BiMnO3 (space group R3, no. 146) by DFT (PBE) (remark: not the ground state) -> mean atomic volume 13 Å³ per atom
L10 FeNi (space group P4/mmm, no. 123), 9 GPa by r2SCAN meta-GGA -> magnetic moment per atom 1.7 μB per atom [lab value: Fe0.5Ni0.5 (alloy, Fm-3m) at ambient pressure: saturation moment per atom = 1.69 μB (experimental value quoted from Swartzendruber et al.)]
β-quartz O2Si, biaxially strained by +1% in the (0001) plane by DFT (PBEsol) -> mean atomic volume 14 Å³ per atom [lab value: unstrained O2Si (P6222): volume = 13.23 Å³/atom (diffraction)]
LiCrP2O7 (space group P21) by PBE+U -> magnetic moment per atom 0.3 μB per atom
Co3ZnN (space group Pm-3m) by MACE-MPA-0 (machine-learned potential) -> lowest q = 0 optical phonon frequency ν_opt (minus sign if imaginary) 104.6 cm^-1
Fe3Ge5Y2 (space group Ibam, no. 72) by DFT (PBE) -> mean atomic volume 16 Å³ per atom
GeSiTa6 (space group Pm-3, no. 200), biaxially strained by +2% in the (001) plane by DFT-LDA -> DOS within ~0.2 eV of E_F 1.051 states/eV per atom
MgSnAs2 (space group R3m) by DFT (PBEsol) -> ΔH_f -0.2 eV/atom
HfO4Zr (space group P2_1/m, no. 11), biaxially strained by -0.5% in the (010) plane by PET-MAD-S 1.6 (machine-learned potential) -> mean atomic volume 11 Å³ per atom
Cl2Co, 2D form by HSE06 hybrid DFT -> calculated band gap 3.9 eV
GaSc3N4 (space group P-43m) by PET-OMAD-S (machine-learned potential) -> B_0 149 GPa
BrF5Pb3 (space group Cmc2_1, no. 36), 4.5 GPa by PBE0@PBE -> calculated minimum direct band gap 5.537 eV
Co7Ni (space group Pmm2, no. 25), biaxially strained by -0.75% in the (001) plane by MEAM (force field) -> mean atomic volume 11 Å³ per atom
AlIn2NSb2 (space group I-4m2, no. 119), biaxially strained by -3% in the (001) plane by LAK -> mean atomic volume 26 Å³ per atom
CdMgS2 (space group R-3m, no. 166), +1.5% equibiaxial strain in (0001), other strain components zero by PBE0@PBE -> calculated band gap 3.0 eV
As2GaIn3N2 (space group Pmm2, no. 25) by PET-MAD-S 1.6 (machine-learned potential) -> ΔH_f -0.1 eV/atom